Computed values

a search for surface states (r2SCAN) gives silver(I) nitrate in R-3c (remark: may differ on a face or cut of like energy) a computed band gap narrowing due to unoccupied surface states of 0.00 eV, a computed extent of occupied surface states into the band gap of 0.06 eV and a computed combined extension of occupied and unoccupied surface states into the gap of 0.06 eV.
PBEsol predicts that HfTi2N4 in Cmcm has an average volume per atom of 10.1 Å³ per atom.
r2SCAN, against HSE06's band edges gives Mg_Al in aluminium tantalate in C2/m an acceptor ionisation energy (E_A − E_V) of 1.26 eV and an ionization energy of the deepest defect level, measured from the nearer band edge of 1.26 eV.
r2SCAN gives interstitial F in Cu8Si in I4/mmm (remark: with the framework broken) a binding energy E_b of one inserted F atom of 0.37 eV.
r2SCAN predicts that B2Rh5Sc2Zn in P4/mbm has a magnetization M of 0.00 Bohr magnetons per atom.
r2SCAN gives CdCu2Se3SiTe in Cm an average volume per atom of 23.7 Å³ per atom.
r2SCAN gives Sc2CoSn6 in Cmmm a magnetization M of 0.00 Bohr magnetons per atom.
r2SCAN gives Sc3Se4 in C2/m a direction-averaged CLTE at room temperature (full QHA with r2SCAN) of 13.7 ×10⁻⁶ K⁻¹ and a proportion of the positive part of the thermal expansion coefficient α at room temperature cancelled by phonons with Grüneisen parameter γ < 0, from the r2SCAN functional of 0.00 %.
r2SCAN+rVV10 gives P3Pb2Sn2 in R-3m a mass density of 7.30 g cm⁻³, a cohesive energy per atom of 3.42 eV atom⁻¹ and a DOS(E_F) of 0.26 per eV per atom.
r2SCAN+rVV10 gives the (201) facet of AgGaMgSe3 in C2221 a surface energy of 0.59 J/m2.
r2SCAN gives the (10-10) surface of Ba3MgTa2O9 in P63/mmc a surface energy of 1.10 J/m2.
r2SCAN gives CaCu5-type Ni5Th a ΔH_f of -0.36 eV atom⁻¹. Experimentally, it has a formation enthalpy of -209 kJ/mol (give or take 0.02, by direct synthesis calorimetry).
r2SCAN+rVV10 gives GdRuO4 in C2/c a mass density of 7.34 g cm⁻³, an E_compound − E_competing phases of 50 meV/atom and a cohesive energy per atom of 5.98 eV atom⁻¹.
r2SCAN predicts that 2H-tungsten disulphide has an incompressibility of 44 GPa. In the lab, it shows a bulk modulus of 61 GPa.
r2SCAN predicts that the (20-23) surface of hcp Y in P63/mmc has a WF of 2.92 eV. Experiment gives Y (hcp, P63/mmc) a work function of 3.1 eV (polycrystal).
PBEsol predicts that Fe5Pt3 in Cmmm has an average volume per atom of 13.0 Å³ per atom.
PBEsol predicts that Pb4PdRh in I422 has a ΔH_f of -0.14 eV atom⁻¹.
the study of doping limits (r2SCAN+rVV10, against HSE06's band edges) predicts that lead cyanamide in Pnma has a lowest Fermi level attainable by p-type doping, referenced to the VBM of 0.84 eV.
r2SCAN predicts that Ti4Pb in I4/m has an average volume per atom of 18.4 Å³ per atom.
r2SCAN predicts that B_i in Hf3Sn in I4/mmm has a binding energy E_b of one inserted B atom of -0.01 eV, a volume occupied by a single inserted B atom of 8.6 Å^3 and a change in total magnetization of the cell upon insertion of one B atom of 0.00 μ_B.
r2SCAN+rVV10 gives PtC4O2N2H10Cl2 in P-1 a ΔH_f of -0.49 eV atom⁻¹.
r2SCAN+rVV10 predicts that hexagonal close-packed technetium has an average volume per atom of 14.1 Å³ per atom. Experiment gives it a volume of 14.30 Å³/atom (diffraction).
r2SCAN+rVV10 predicts that LaFeB in P4/nmm has a mass density of 6.23 g cm⁻³, an E_compound − E_competing phases of 42 meV/atom, a cohesive energy per atom of 5.38 eV atom⁻¹ and a DOS(E_F) of 0.33 per eV per atom.
r2SCAN gives the (02-21) facet of Ga2O6Sr3 in R-3c a surface energy of 1.03 J/m2.
r2SCAN gives FeGa8Sn7F40 in C2 an incompressibility of 24 GPa.
r2SCAN predicts that CuEr4S3 in Pm-3m has a ΔH_f of -1.71 eV atom⁻¹.
r2SCAN gives the (111) facet of Cl8PbSr3 in I4/mmm a surface energy of 0.26 J/m2.
HSE06 predicts that rubidium metatitanate in Cmce has a computed smallest direct band-gap energy E_g,dir of 5.64 eV and a computed SOC-corrected band gap of 5.62 eV.
r2SCAN gives La2OSc2 in P4/mmm a shear modulus of 45 GPa and a Young's modulus of elasticity of 109 GPa.
HSE06+D3 gives rhombohedral boron monosulfide a ΔH_f of -0.51 eV atom⁻¹.
r2SCAN gives AgBi3O36Ta12 in P1 a magnetization M of 0.04 Bohr magnetons per atom.
r2SCAN gives La5Ir2O12 in C2/m an incompressibility of 141 GPa.